Simulation summary

Calculations on the strontium cobalt iron oxide Sr3CoFeO7 in I4mm with r2SCAN+U yield a cell volume per atom of 12 Å³ per atom.

With r2SCAN+rVV10, we obtain for Al2TlSbO6 in P-3 a calculated energy band gap of 2.3 eV.

With r2SCAN+rVV10, we obtain for the cobalt chloride CoCl2 in Fm-3m an E_f of -0.7 eV/atom. In the lab, CoCl2 (R-3m) shows a formation enthalpy of -313 kJ/mol (298 K, assessed thermochemical data).

With r2SCAN+rVV10, we obtain for the cesium potassium tin iodide CsKSnI6 in Cm an E_f of -1.0 eV/atom.